- Ba3As2P4N8O6 (P-1): DFT-PBEsol mean electronic relative permittivity 4.038, long-wavelength refractive index (mean over directions) 2.010
- orthorhombic Sr2MgAs2 (#36): AK13 mean electronic relative permittivity 6.428, long-wavelength refractive index (mean over directions) 2.535
- tetragonal Rb2CdZrO4 (#82): AK13 mean electronic relative permittivity 2.887, long-wavelength refractive index (mean over directions) 1.699, birefringence (extraordinary less ordinary index) -0.052
- K2MgGeO4 (I-4): DFT-PBEsol mean electronic relative permittivity 2.854, long-wavelength refractive index (mean over directions) 1.689, birefringence (extraordinary less ordinary index) -0.010
- rhombohedral CsInO2 (#166): DFT-PBEsol mean electronic relative permittivity 4.672, long-wavelength refractive index (mean over directions) 2.162, birefringence (extraordinary less ordinary index) -0.092
- tetragonal ordered In0.25Al0.75Sb (#121), (100) biaxial strain, ε = -2%: DFT-PBEsol (remark: doubtful) mean electronic relative permittivity 12.87, long-wavelength refractive index (mean over directions) 3.587
- layered perovskite Sr2TiO4: DFT-PBEsol mean electronic relative permittivity 5.054, long-wavelength refractive index (mean over directions) 2.248, birefringence (extraordinary less ordinary index) -0.069; vs experiment: electronic permittivity = 4.5 (powder, infrared reflectivity fit)
- BiNbO4 (I41/a): r2SCAN+D3(BJ)-ATM mean electronic relative permittivity 5.852, long-wavelength refractive index (mean over directions) 2.419, birefringence (extraordinary less ordinary index) -0.130
- monoclinic ordered CuIn0.5Ga0.5O2 (#12): DFT-PBEsol (remark: doubtful) mean electronic relative permittivity 5.670, mean lattice thermal conductivity at 300 K 15.68 W/(m K), mean lattice thermal conductivity at 300 K with a single isotope of each element 15.81 W/(m K), long-wavelength refractive index (mean over directions) 2.381
- orthorhombic K2Li2ZrSe4 (#21): DFT-r2SCAN mean electronic relative permittivity 3.839, long-wavelength refractive index (mean over directions) 1.959
- monoclinic MgH4O2BrCl (#8): AM05 mean electronic relative permittivity 2.553, long-wavelength refractive index (mean over directions) 1.598
- 2H-BaNiO3 (P63/mmc): PBEsol+U mean electronic relative permittivity 6.107, long-wavelength refractive index (mean over directions) 2.471
- monoclinic Rb2TeBrCl5 (#8): DFT-PBEsol mean electronic relative permittivity 3.493, long-wavelength refractive index (mean over directions) 1.869
- tetragonal CaS3 (#113): r2SCAN+D3(BJ) mean electronic relative permittivity 6.661, long-wavelength refractive index (mean over directions) 2.581
- hexagonal ordered LiSrP0.5As0.5 (#187): HLE16 mean electronic relative permittivity 6.863, long-wavelength refractive index (mean over directions) 2.620
- cubic RbK2P (#225): DFT-PBEsol (remark: doubtful) mean electronic relative permittivity 6.430, long-wavelength refractive index (mean over directions) 2.536
- orthorhombic SiS2 (#43): DFT-r2SCAN mean electronic relative permittivity 3.977, long-wavelength refractive index (mean over directions) 1.994
- Sr4H5F3 (P-43m): DFT (LDA) mean electronic relative permittivity 3.162, long-wavelength refractive index (mean over directions) 1.778, birefringence (extraordinary less ordinary index) 0.000
- tetragonal Rb2SeCl4IBr (#107), +0.75% shear deformation between [100] and [001]: DFT-r2SCAN mean electronic relative permittivity 3.837, long-wavelength refractive index (mean over directions) 1.959
- cubic FrCsPb2F6 (#225): DFT-PBEsol mean electronic relative permittivity 3.139, long-wavelength refractive index (mean over directions) 1.772, birefringence (extraordinary less ordinary index) 0.000
- monoclinic Si2Se2SO (#5): r2SCAN+D3(BJ) mean electronic relative permittivity 4.572, long-wavelength refractive index (mean over directions) 2.138
- RhSc3S6 (R-3): DFT-r2SCAN (remark: doubtful) mean electronic relative permittivity 11.17, long-wavelength refractive index (mean over directions) 3.343
- Na3YP2O8 (C2/m): r2SCAN+D3(BJ)-ATM mean electronic relative permittivity 2.592, long-wavelength refractive index (mean over directions) 1.610
- rhombohedral Rb2CdSnBr6 (#146): DFT-r2SCAN mean electronic relative permittivity 4.053, long-wavelength refractive index (mean over directions) 2.013
- triclinic AgPbBr3 (#1): DFT-PBEsol mean electronic relative permittivity 4.636, long-wavelength refractive index (mean over directions) 2.153
- trigonal CaTlO6I (#149): PBEsol+D3(BJ) mean electronic relative permittivity 3.958, long-wavelength refractive index (mean over directions) 1.990
- CuAl3P2Se2 (P-4m2), +2% biaxial strain in the (001) plane, other dimensions held: DFT-r2SCAN (remark: doubtful) mean electronic relative permittivity 7.201, long-wavelength refractive index (mean over directions) 2.683
- rhombohedral Na5LiO6 (#155): DFT-PBEsol mean electronic relative permittivity 2.659, long-wavelength refractive index (mean over directions) 1.631, birefringence (extraordinary less ordinary index) 0.153
- monoclinic ordered Cd0.5Zn0.5S (#8): r2SCAN+D4 mean electronic relative permittivity 5.502, long-wavelength refractive index (mean over directions) 2.346
- trigonal AlPSnS (#156): DFT (LDA) (remark: doubtful) mean electronic relative permittivity 9.712, long-wavelength refractive index (mean over directions) 3.116
- tetragonal ZnAl2SnN4 (#82): DFT-PBEsol (remark: doubtful: two programs disagree under PBEsol) mean electronic relative permittivity 5.833, long-wavelength refractive index (mean over directions) 2.415
- tetragonal NaMg4PAs2 (#123): DFT-PBEsol (remark: doubtful) mean electronic relative permittivity 8.856, long-wavelength refractive index (mean over directions) 2.976